ScSnSbTe4, 2D slab
functional: HSE06
computed band gap: 0.73 eV

rhombohedral AlBN2 [R3m, rhombohedral], +2% biaxial strain in the (0001) plane
functional: GGA-PBE
mean electron mass: 0.43 electron masses

cubic PtBiTe [P2_13, cubic]
functional: GGA-PBE
volume: 25.8 Å³ per atom

orthorhombic InNi3 [Pmmm, orthorhombic]
functional: PET-OMat-S (machine-learned potential)
energy of formation: 0.01 eV per atom
expt.: InNi3 (P63/mmc): formation enthalpy = -47.1 kJ/mol, or -0.122 eV per atom (at 298 K)